DFT results

Crystal; Symmetry; Case; Theory; Remark; Result; observed
GaAl2P2Sb; I-4m2; on the lattice of GaAl2P2As; HSE06@PBE; -; calculated minimum direct band gap 1.627 eV; -
LaAgPb2; P4/nmm; on the lattice of LaAgSb2; optB88-vdW; -; electronic DOS in a window of about ±0.2 eV centered on the Fermi energy 0.578 states/eV per atom; -
hcp zinc metal; -; +2.4% biaxial strain in the (0001) plane; DFT (r2SCAN); doubtful; average band velocity magnitude at E_F 12.73 10⁵ m/s; -
ordered Cd0.5Zn0.5O; I41/amd; -; DFT (PBEsol); -; average volume per atom 11.4 Å3/atom; -
Ga2AlN3; I-4m2; -; DFT (PBE); -; calculated electronic band gap 2.15 eV; Ga2AlN3 (alloy, P63mc): band gap = 4.09 eV (film, photoluminescence peak)
A15 Ta3Sb; -; -; vdW-DF-cx; doubtful: it includes the strain energy of another functional's geometry; formation energy -0.06 eV atom⁻¹; -
MgSnO2; P-4m2; -; DFT-LDA; doubtful; electronic DOS in a window of about ±0.2 eV centered on the Fermi energy 0.060 states/eV per atom; -
cubic dirubidium sulfide; -; -; rSCAN; -; calculated minimum direct band gap 2.811 eV; -